First-principles data

TiNb2B [Cmcm] by r2SCAN meta-GGA => volume 14.4 Å³/atom
CaAlTaO5 [C2/c] by r2SCAN meta-GGA => volume 12.6 Å³/atom; vs experiment: CaAlTaO5 (P21/c): volume 12.47 Å³/atom (170 K, diffraction)
Rb6ZnTl6Sn6 [R-3], (02-21) surface by r2SCAN meta-GGA => surface energy 0.22 J/m2
LiMgB3C3 [P6322], (0001) surface by r2SCAN meta-GGA => work function 3.10 eV
NaCa2C6S2 [P3m1] by r2SCAN meta-GGA => density 2.34 g/cm³, energy above competing phases 33 meV/atom, cohesive energy 6.03 eV/atom, states at Fermi level 0.15 per eV per atom
Mn2Al3 [P4132] by r2SCAN meta-GGA => net moment 0.00 μB/atom
CrGeO4 [Cmmm] by r2SCAN meta-GGA => theoretical band gap 0.00 eV
MoTc4Si3 [Cmcm], (001) surface by r2SCAN meta-GGA => work function 4.21 eV
Sc3AlB4N2 [R-3m] by r2SCAN meta-GGA => bulk modulus 209 GPa
YZr2N3 [P4/nmm], (110) surface by r2SCAN meta-GGA => surface energy 1.27 J/m2
Al2SiO5 [I41/amd], temperature: 600 by Boltzmann equation in r2SCAN => mean lattice thermal conductivity in r2SCAN at 600 K 8.9 W/(m K), lattice thermal conductivity in its worst direction at 600 K by the Boltzmann equation in r2SCAN 4.70 W/(m K), ratio of the best direction's lattice thermal conductivity to the worst's at 600 K by the Boltzmann equation in r2SCAN 2.36, mean width of the phonons, as a share of their frequency, at 600 K by the Boltzmann equation in r2SCAN 3.66 %, share of the lattice thermal conductivity that is tunnelling between modes at 600 K by the Boltzmann equation in r2SCAN 16.61 %
MgNiO3 [R-3], (10-17) surface, no spin by r2SCAN+rVV10 => surface energy 1.95 J/m2
Ga3AlSb2As2 [P-4m2], start: r²SCAN, carriers: holes by G0W0@r2SCAN => hole mass by G0W0, in the lightest direction 0.19 mₑ, hole mass by G0W0, in the heaviest direction 0.50 mₑ, assured density-of-states mass of the holes by G0W0 0.22 mₑ, complexity factor of the holes by G0W0 0.9, assured complexity factor of the holes by G0W0 0.9
AlGeO3 [C2/m] by HSE06 hybrid DFT => theoretical band gap 5.92 eV
Rb3Au7 [Cmmm] by r2SCAN meta-GGA => net moment 0.00 μB/atom
AgCuIn2S4 [I-4], bands: hse06, direction: fastest, kelvin: 300, field: 100, length: 50 by ensemble Monte Carlo (on r2SCAN's valleys corrected by HSE06) => maximum drift velocity of electrons 1.94 10⁷ cm/s, field at which electrons reach 90% of their maximum velocity 19 kV/cm, field at the electrons' peak velocity 27 kV/cm, fall of the electrons' velocity between the field of its maximum and twice that field 27 %, drift velocity of electrons at 100 kV/cm 0.93 10⁷ cm/s, mean energy of electrons at 100 kV/cm 0.980 eV
Pd5Ga4O16 [C2/m] by r2SCAN meta-GGA => density 5.30 g/cm³, energy above competing phases 19 meV/atom, cohesive energy 4.18 eV/atom
TiSn5O12 [P-421m], (001) surface by r2SCAN meta-GGA => ionization energy 5.93 eV
Na3CaFe2(PO4)3 [C2/m] by HSE06, on the structure from r2SCAN+U => electronic permittivity 2.74
SrBiO2I [Cmcm] by r2SCAN's bands and phonons, by Fröhlich's formula => Fröhlich coupling α of the more strongly coupled carrier 4.6
ReGaGe [I4mm] by r2SCAN+rVV10 => energy of formation -0.07 eV/atom
LiSr6Y2O9 [P-31m], (10-11) surface by r2SCAN meta-GGA => work function 2.71 eV
CaFe3NiP12 [R-3] by HSE06 with spin-orbit coupling => band gap by HSE06 with spin-orbit coupling 0.06 eV, inversion energy by HSE06 (negative if inverted) 0.06 eV
Zr6TiN6H2 [R-3m] by anisotropic Eliashberg theory in r2SCAN => superconducting temperature by anisotropic Eliashberg theory in r2SCAN 10.3 K
ZnGa2SnN4 [I-42m], temperature: 300 by r2SCAN meta-GGA => lattice thermal conductivity along c at 300 K by the Boltzmann equation in r2SCAN 74.49 W/(m K)
nickel pyrovanadate [P21/c], temperature: 300 by Boltzmann equation in PET-OMat, on a structure that the potential relaxed and DFT didn't => share of the lattice thermal conductivity that is tunnelling between modes at 300 K by the Boltzmann equation in a learned potential 8.23 %, share of the heat-carrying phonons' scattering that is by four-phonon collisions at 300 K by the Boltzmann equation in a learned potential 4.7 %, free path beyond which half of the heat is carried at 300 K by the Boltzmann equation in a learned potential 45.9 nm, lattice thermal conductivity along a at 300 K by the Boltzmann equation in a learned potential 5.35 W/(m K), lattice thermal conductivity along b at 300 K by the Boltzmann equation in a learned potential 6.02 W/(m K), lattice thermal conductivity along c at 300 K by the Boltzmann equation in a learned potential 5.94 W/(m K)
LaCr7O12 [Im-3] by r2SCAN meta-GGA => bulk modulus 223 GPa
tungsten oxytetrafluoride [I4] by r2SCAN meta-GGA => volume 14.2 Å³/atom; vs experiment: WOF4 (C2/m): volume 14.86 Å³/atom (diffraction)
Ba3LaIr [P4/mmm] by r2SCAN meta-GGA => net moment 0.04 μB/atom
Ca3Hf2N4 [P-3m1] by r2SCAN meta-GGA => energy of formation -1.57 eV/atom
Ac2MgCd3Al4 [P-4m2] by DFT (PBEsol) => energy of formation -0.32 eV/atom
PbY4Si3O13 [P63] by r2SCAN meta-GGA => volume 12.6 Å³/atom